First-principles data

With hybrid DFT (HSE06), we obtain for MgV2O5 (Cmcm) (at 3 GPa) a theoretical E$_{g}$ of 3.47 eV. With DFT-LDA, we obtain for Rb$_{2}$SrCdSb$_{2}$ (rubidium strontium cadmium antimonide) (P$\bar{4}$m2) (at the lattice parameters of Rb$_{2}$SrCdAs$_{2}$) a theoretical E$_{g}$ of 0.71 eV. Calculations on intermetallic Co$_{3}$Pd$_{2}$ (P4/mmm) (at the lattice parameters of Co$_{3}$Ni$_{2}$) with DFT (r2SCAN) yield a near-Fermi-level density of states (DOS, window half-width ≈ 0.2 eV) of 0.680 states/eV per atom, a spin polarisation near the Fermi level of -63.02 %, an isotropic shear modulus μ (Hill approximation) of 149.6 GPa, a Young's modulus (Voigt–Reuss–Hill average) of 400.8 GPa, an elastic stiffness constant C$_{11}$ of 782.8 GPa and an elastic stiffness constant C$_{12}$ of 187.6 GPa. With hybrid DFT (HSE06), we obtain for Cu2ZnTiS4 (I-4) an elastic stiffness constant C$_{33}$ of 97.75 GPa, an elastic stiffness constant C$_{44}$ of 30.25 GPa, a ν$_{VRH}$ of 0.357, a longitudinal wave velocity of the polycrystalline aggregate of 5.179 km s⁻¹, a transverse wave speed c$_{T}$ in a polycrystalline solid of 2.440 km s⁻¹ and a θ$_{D}$^el of 305.0 K. With r²SCAN+SOC, we obtain for SrAu4Bi4 (I4/m) a theoretical E$_{g}$ of 0.00 eV. Calculations on CaRuCuSi$_{2}$ (calcium ruthenium copper silicide) (I$\bar{4}$m2) (-1% biaxial strain parallel to (001)) with DFT (r2SCAN) yield a unit-cell edge length a of 3.977 angstrom, a lattice parameter c of 10.21 angstrom, a mass per unit volume of 5.363 g/cm³, a mean NN distance of 2.516 angstrom, a minimum distance from Ru to its nearest neighbors of 2.375 angstrom and a longest Ru bond length in the first coordination shell of 2.375 angstrom. With DFT-LDA, we obtain for SiClF3 (Cmc21) (at 4 GPa) a mean atomic volume of 13.6 Å³/atom. Calculations on Ti$_{3}$C$_{2}$Si (P6$_{3}$/mmc) ([11$\bar{2}$0]–[0001] shear strain: +1.5%) with hybrid DFT (HSE06) yield a near-Fermi-level density of states (DOS, window half-width ≈ 0.4 eV) of 0.255 states/eV per atom. Calculations on rammelsbergite (NiAs2) (Pnnm) (+2.25% biaxial strain in the (001) plane) with r²SCAN+rVV10 yield a theoretical E$_{g}$ of 0.00 eV. Experimentally, unstrained NiAs2 (β, rammelsbergite, marcasite type, Pnnm) has a band gap of 0.05 eV (ceramic, thermal gap, approximate, from data at 400-500 K, resistivity vs temperature). With DFT (r2SCAN), we obtain for Mn2FeCo (Amm2) (+1% biaxial strain in the (001) plane, other dimensions held) a theoretical E$_{g}$ of 0.00 eV. With hybrid DFT (HSE06), we obtain for CsCl-type RuV a mean atomic volume of 13.1 Å³/atom. Experimentally, it has a volume of 13.37 Å³/atom (diffraction). With optPBE-vdW, we obtain for Nb2Ni (P4/nmm) a theoretical E$_{g}$ of 0.00 eV.